First-principles data

compound; space group; measured; theory; result
molybdenum; -; C44 110 GPa (bcc); HSE06; "elastic stiffness coefficient c33 541 GPa; elastic stiffness coefficient c44 123 GPa; elastic stiffness coefficient c66 123 GPa"
C15 TaCo2; #227; -; LDA; spin magnetic moment of Co 0.00 μ_B
MgAgAs-type ErPdSb; -; -; r2SCAN0; volume 22.8 Å³ per atom
orthorhombic perovskite NaOsO3; -; band gap 0.1 eV (extrapolated to 0 K, by optical conductivity); HSEsol; theoretical lowest direct bandgap 1.69 eV
rhombohedral antimony tritelluride; -; -; r2SCAN0; theoretical lowest direct bandgap 1.32 eV
cubic yttrium iron garnet; #230; ordered moment 3.75 μB (garnet, for Fe, octahedral (a) site, polarized neutron diffraction); GGA-PBEsol; spin magnetic moment of Fe 3.43 μ_B
helvite (Be3Mn4Si3O12S); -; volume 12.14 Å³/atom (diffraction); HSE06; volume 12.3 Å³ per atom
aragonite CaCO3; Pnma; a = 5.743, b = 4.962, c = 7.969 Å (diffraction, on the paper's own axes); r2SCAN0; "length of lattice vector a 5.681 Å; length of lattice vector b 4.932 Å; unit-cell edge length c 7.920 Å"